First-principles data

Task: estimate the r2SCAN result for Ba4Ca2LaAgHf8O24 (Pm).
Answer: formation energy -3.51 eV per atom

Task: estimate the r2SCAN result for Ca3Cd(O2)4 (R-3).
Answer: density 3.83 g/cm³, energy above competing phases 93 meV/atom and cohesive energy 4.25 eV/atom

Q: What does PBEsol give for P2O5 (C2/c)?
A: The magnetic moment is 0.00 μB per atom.

Task: estimate the r2SCAN result for CaGeO3 (R-3).
Answer: volume 11.6 Å³ per atom
Experiment gives CaGeO3 (Pnma) a volume of 10.32 Å³/atom (diffraction).

Q: What does HSE06, on the structure from r2SCAN+rVV10, of the electrons alone, at long wavelengths give for orthorhombic Bi4Ti3O12 (Aea2)?
A: The birefringence in HSE06 is 0.081 and the refractive index in HSE06 is 2.418.
In the lab, Bi4Ti3O12 (phase not stated) shows a refractive index of 2.59 (single crystal).

Q: What does r2SCAN+rVV10 give for the (0001) surface of Li2Ca5Si4S8 (P-3m1)?
A: The ionization energy is 3.75 eV.

Task: estimate the r2SCAN result for KBa3AgHgSb2 (Pmm2).
Answer: volume 36.2 Å³ per atom

Q: What does r2SCAN+rVV10 give for the (001) surface of AgCdInS3 (Cm)?
A: The surface energy is 0.58 J/m².